Computed values

crystal & symmetry & case & theory & remark & result & experiment \\
\hline
β-Co & - & - & DFT (LDA) & - & average DOS within approximately ±0.4 eV of the Fermi level 1.299 states/eV per atom; spin polarisation in the vicinity of the Fermi level -45.77 %; maximum spin magnetic moment on a single atom 1.607 Bohr magnetons & Co (cubic close-packed (fcc), nanocrystalline, Fm-3m): ordered moment = 1.8 μB (film, 21.6 nm, for Co, 300 K, SQUID magnetometry) \\
orthorhombic Cd$_3$La$_2$Mg$_5$ & C222, no. 21 & - & r²SCAN+D3(BJ) & - & average DOS within approximately ±0.4 eV of the Fermi level 0.692 states/eV per atom & - \\
ThSb2 & Cmme & under +1.5% of biaxial strain in the (110) plane & AM05 & - & average DOS within approximately ±0.4 eV of the Fermi level 0.445 states/eV per atom & - \\
La3Sc & Imm2 & - & DFT-PBEsol & - & average DOS within approximately ±0.4 eV of the Fermi level 1.660 states/eV per atom & - \\
hexagonal MoNbSe$_4$ & P$\bar{6}$m2, no. 187 & neutral Mo$_{\mathrm{Nb}}$ defect, 24-atom cell & GFN1-xTB (tight binding) & - & average DOS within approximately ±0.4 eV of the Fermi level 0.445 states/eV per atom & - \\
rhombohedral PtTe & R$\bar{3}$m, no. 166 & neutral V$_{\mathrm{Te}}$ defect, 28-atom cell & r²SCAN+rVV10 & - & average DOS within approximately ±0.4 eV of the Fermi level 0.473 states/eV per atom & - \\
cubic NaRb & Pm$\bar{3}$m, no. 221 & - & rSCAN & - & average DOS within approximately ±0.4 eV of the Fermi level 0.591 states/eV per atom & - \\
epsilon-Cu$_3$Sn & Pmmn, no. 59 & Ag$_{\mathrm{Cu}}$ defect (site 1 of 2), 16.7% Ag & DFT (LDA) & - & average DOS within approximately ±0.4 eV of the Fermi level 0.246 states/eV per atom & - \\
tetragonal NbS$_8$Ta & P422, no. 89 & - & WC & doubtful & average DOS within approximately ±0.4 eV of the Fermi level 0.238 states/eV per atom & - \\
Ag12Sn3Sb & Pmm2 & neutral Sn-on-Ag antisite (site 5 of 8), 32-atom cell & DFT-PBEsol & doubtful & average DOS within approximately ±0.4 eV of the Fermi level 0.249 states/eV per atom & - \\
orthorhombic Ba$_2$Cu$_3$O$_7$Y & - & - & rSCAN & doubtful & average DOS within approximately ±0.4 eV of the Fermi level 0.326 states/eV per atom & - \\
CsCl-type FeRh & - & Ir$_{\mathrm{Rh}}$ defect, 1 in 16 & DFT-PBEsol & - & average DOS within approximately ±0.4 eV of the Fermi level 1.106 states/eV per atom; spin polarisation in the vicinity of the Fermi level -58.27 %; net spin magnetic moment per cell 66.93 Bohr magnetons; maximum spin magnetic moment on a single atom 3.128 Bohr magnetons & - \\
BaRh2 & Fd-3m & - & DFT-PBEsol & - & average DOS within approximately ±0.4 eV of the Fermi level 1.471 states/eV per atom & - \\
rock-salt HfC & Fm-3m & - & DFT (LDA) & - & average DOS within approximately ±0.4 eV of the Fermi level 0.141 states/eV per atom & - \\
TiNbW2Al12 & Fmmm & Ga substituting for Al (next to 8 Al, 1 Nb, 1 Ti and 2 W), 1 in 24 & DFT-PBEsol & - & average DOS within approximately ±0.4 eV of the Fermi level 0.322 states/eV per atom & - \\
trigonal Al$_2$C$_4$Ti$_3$W$_3$ & P$\bar{3}$m1, no. 164 & Zr$_{\mathrm{Ti}}$ defect (6-fold site), 16.7% Zr & DFT (r2SCAN) & - & average DOS within approximately ±0.4 eV of the Fermi level 0.391 states/eV per atom & - \\
monoclinic HfN$_3$Ti$_2$ & P2/m, no. 10 & - & DFT-PBE & - & average DOS within approximately ±0.4 eV of the Fermi level 0.398 states/eV per atom & - \\
tetragonal As$_2$Li$_2$Mg$_3$S & P4/mmm, no. 123 & Ge$_{\mathrm{As}}$ defect, 1 in 8 & DFT-PBE & - & average DOS within approximately ±0.4 eV of the Fermi level 0.213 states/eV per atom & - \\
monoclinic C$_7$Hf$_6$Ta & C2/m, no. 12 & B$_{\mathrm{C}}$ defect (site 3 of 4), 7.14% B & DFT-PBEsol & - & average DOS within approximately ±0.4 eV of the Fermi level 0.186 states/eV per atom & - \\
orthorhombic B$_2$CSiZn & Pmn2$_1$, no. 31 & - & SCAN & - & average DOS within approximately ±0.4 eV of the Fermi level 0.112 states/eV per atom & - \\
orthorhombic Ge$_2$SiSn & Pmn2$_1$, no. 31 & In$_{\mathrm{Sn}}$ defect, 1 in 8 & DFT-PBEsol & - & average DOS within approximately ±0.4 eV of the Fermi level 0.097 states/eV per atom & - \\
monoclinic C$_4$Ta$_3$Ti & C2/m, no. 12 & - & WC & - & average DOS within approximately ±0.4 eV of the Fermi level 0.311 states/eV per atom & - \\
monoclinic As$_2$GaIn$_3$Sb$_2$ & Pm, no. 6 & neutral V$_{\mathrm{In}}$ defect (site 1 of 3), 32-atom cell & DFT-PBEsol & - & average DOS within approximately ±0.4 eV of the Fermi level 0.227 states/eV per atom & - \\
trigonal AsGa$_3$Sb$_2$ & P3m1, no. 156 & Sn$_{\mathrm{Sb}}$ defect (site 1 of 2), 1 in 8 & RPBE & - & average DOS within approximately ±0.4 eV of the Fermi level 0.129 states/eV per atom & - \\
trigonal GeSSe & P$\bar{3}$m1, no. 164 & - & PBE+D3(BJ) & - & average DOS within approximately ±0.4 eV of the Fermi level 0.204 states/eV per atom & - \\
Si2CGe & P3m1 & Ga substituting for Si (next to 4 C), 25% Ga & LDA (VWN) & - & average DOS within approximately ±0.4 eV of the Fermi level 0.140 states/eV per atom & - \\
trigonal Co$_3$Ge$_2$SiTi$_3$ & P3, no. 143 & neutral Co$_{\mathrm{Ge}}$ defect (next to 3 Co and 6 Ti), 27-atom cell & PBE+D2 & doubtful: the average over energy may be far from the value at the Fermi level itself, and can even change the other way & average DOS within approximately ±0.4 eV of the Fermi level 0.789 states/eV per atom & - \\
hexagonal MoN$_2$Nb & P$\bar{6}$m2, no. 187 & C$_{\mathrm{N}}$ defect (next to 3 Mo and 3 Nb), 25% C & revPBE & - & average DOS within approximately ±0.4 eV of the Fermi level 0.289 states/eV per atom & - \\
tetragonal As$_2$CaPd$_2$ & I4/mmm, no. 139 & neutral V$_{\mathrm{Pd}}$ defect, 25-atom cell & DFT-PBEsol & - & average DOS within approximately ±0.4 eV of the Fermi level 0.424 states/eV per atom & - \\
orthorhombic CN$_7$Ti$_8$ & Cmmm, no. 65 & P$_{\mathrm{N}}$ defect (site 1 of 3), 7.14% P & DFT (r2SCAN) & - & average DOS within approximately ±0.4 eV of the Fermi level 0.400 states/eV per atom & - \\
monoclinic Au$_3$LuPtZr & Cm, no. 8 & - & DFT (r2SCAN) & - & average DOS within approximately ±0.4 eV of the Fermi level 0.325 states/eV per atom & - \\
tetragonal Ir$_3$V & I4/mmm, no. 139 & - & r²SCAN+SOC & - & average DOS within approximately ±0.4 eV of the Fermi level 0.738 states/eV per atom & - \\